1. RbHg2InTe4 (I222): DFT (LDA) electron effective mass 0.22 mₑ
2. C$_3$H$_6$N$_{10}$Te$_3$ (P1), P = 2 GPa: DFT-r2SCAN average DOS within approximately ±0.4 eV of the Fermi level 0.131 states/eV per atom
3. Fe3S4 (R-3m): r2SCAN+rVV10 (remark: doubtful) volume 15.2 Å3/atom; vs measured: volume 17.13 Å³/atom (diffraction)
4. MgCd$_2$ZnTe$_4$ (R3m): PET-OMAD-S (machine-learned potential) volume 32.4 Å3/atom